{"compound": "NiAuSn6", "space_group": "C2/m", "system": "(100) surface, 9.4 Å film", "method": "PBEsol", "density of states within about 0.2 eV of the Fermi level [states/eV per atom]": 0.398}
{"compound": "wurtzite BP", "space_group": "P63mc", "system": "(10-10) surface, 16.5 Å film", "method": "HSE06@PBE", "ionization potential [eV]": 5.29}
{"compound": "Cu₄CoZr", "space_group": "F4̄3m, #216", "system": "neutral Zr_Co defect, relative to the pure elements, supercell of 24 atoms", "method": "SevenNet-0 (machine-learned potential)", "formation energy [eV]": -0.26}
{"compound": "argentic fluoride", "space_group": "I4/mcm, #140", "expt.": "AgF2 (Pbca): volume 13.59 Å³/atom (diffraction)", "method": "r2SCAN+rVV10", "volume [Å³ per atom]": 13.5}
{"compound": "Al₄PAs₂Sb", "space_group": "I4̄2m, #121", "system": "Sn_Al defect, sublattice concentration 1/16", "method": "r2SCAN+D3(BJ)-ATM", "computed widest gap near the Fermi level [eV]": 1.179, "computed gap between filled and empty levels [eV]": 0.000}
{"compound": "CaPdZnGa", "space_group": "R3m", "system": "(11-20) surface, 4.3 Å film", "method": "PBEsol", "remark": "doubtful", "density of states within about 0.2 eV of the Fermi level [states/eV per atom]": 0.726}
{"compound": "(010) PtRhW surface", "space_group": "Imm2, #44", "system": "slab thickness = 9.7 Å", "method": "HSE06", "computed band gap [eV]": 0.00}
{"compound": "SrScCuTe3", "space_group": "Cmcm", "method": "PET-OMAD-S (machine-learned potential)", "shear modulus (Hill average) [GPa]": 17.46, "Young's modulus (Hill average) [GPa]": 45.99, "Poisson's ratio (Hill average)": 0.317, "longitudinal speed of sound in a polycrystal [km/s]": 3.297, "transverse speed of sound in a polycrystal [km/s]": 1.706, "elastic Debye temperature [K]": 190.2}
{"compound": "Ru2Ni2Cu3", "space_group": "R3m", "system": "(11-20) surface, 3.9 Å film", "method": "HSE06", "remark": "doubtful", "work function [eV]": 4.14}
{"compound": "Ga₅InSe₅S", "space_group": "Cm, #8", "system": "neutral Seᵢ defect, relative to the pure elements, supercell of 36 atoms", "method": "PET-OMAD-S+D3(BJ) (machine-learned potential)", "formation energy [eV]": 2.10}
{"compound": "Rh₆IrFe₂", "space_group": "C2/m, #12", "method": "PBEsol", "volume [Å³ per atom]": 13.2}
{"compound": "CaTi2O4-type magnesium aluminium oxide", "system": "P_Mg defect, sublattice concentration 1/10", "method": "HSE06", "substitution energy [eV]": 6.86}
{"compound": "MnFe4CoNi2", "space_group": "P2/m", "system": "neutral Mn-on-Ni antisite, 32-atom cell", "method": "PBEsol", "remark": "doubtful", "density of states within about 0.4 eV of the Fermi level [states/eV per atom]": 1.160, "spin polarisation near the Fermi level [%]": -2.16, "net spin moment of the cell [μB]": 30.41, "largest spin moment on one atom [μB]": 2.271}
{"compound": "(112̄0) InAgTi surface", "space_group": "P6₃/mmc, #194", "system": "slab thickness = 7.0 Å", "method": "r2SCAN", "work function [eV]": 4.52}
{"compound": "In₃FeSc₄", "space_group": "P4/mmm, #123", "method": "r2SCAN+rVV10", "volume [Å³ per atom]": 20.7}
{"compound": "hexagonal WC", "space_group": "P-6m2", "method": "HSE06", "density of states within about 0.4 eV of the Fermi level [states/eV per atom]": 0.100}
{"compound": "IrY₂Si", "space_group": "C2, #5", "system": "Ag_Ir defect, sublattice concentration 1/7", "method": "r2SCAN+SOC", "remark": "doubtful: it includes the strain energy of another functional's geometry", "substitution energy [eV]": 1.41}
{"compound": "Nb2VIr5", "space_group": "Amm2", "method": "r2SCAN", "bulk modulus [GPa]": 298}
{"compound": "NiAuSnSb", "space_group": "P3m1", "system": "(11-20) surface, 10.3 Å film", "method": "optB86b-vdW", "remark": "doubtful: it includes the strain energy of another functional's geometry", "surface energy [J/m²]": 1.00}
{"compound": "(010) Sn₂InAu₄ surface", "space_group": "Pbam, #55", "system": "slab thickness = 15.6 Å", "method": "LDA", "density of states within about 0.2 eV of the Fermi level [states/eV per atom]": 0.348}
{"compound": "Ni₂La₃Si₃", "space_group": "Cmcm, #63", "method": "N12", "computed band gap [eV]": 0.00}
{"compound": "(112̄0) Pt₃Ti₂ZrSi₃ surface", "space_group": "P3m1, #156", "system": "slab thickness = 6.3 Å", "method": "r2SCAN", "mean distance to the nearest neighbour [Å]": 2.481, "distance between the film's outermost nuclei [Å]": 4.551, "shortest distance between two atoms [Å]": 2.399}
{"compound": "(100) TlCs₂Sb surface", "space_group": "Imm2, #44", "system": "slab thickness = 6.9 Å", "method": "HLE16", "electron affinity [eV]": 2.32}
{"compound": "CuCo₅", "space_group": "Pmn2₁, #31", "method": "PET-OMat-S (machine-learned potential)", "formation energy [eV per atom]": 0.07}